At the r2SCAN meta-GGA level, hexagonal LaTeF (P6₃/mmc, hexagonal) shows a calculated min. direct gap (incl. SOC) of 1.01 eV.
At the r2SCAN meta-GGA level, monoclinic Al₂Cu₂TeS₃ (C2, monoclinic) shows a calculated min. direct gap (incl. SOC) of 1.61 eV.
At the r²SCAN+rVV10 level, orthorhombic Sn₃ZrF₁₀ (Cmcm, orthorhombic) shows a calculated min. direct gap (incl. SOC) of 4.13 eV.
According to r2SCAN meta-GGA, cervantite (antimony tetroxide) has a calculated min. direct gap (incl. SOC) of 2.64 eV. Experiment gives it a band gap of 3.26 eV (powder, UV-vis absorption at room temperature).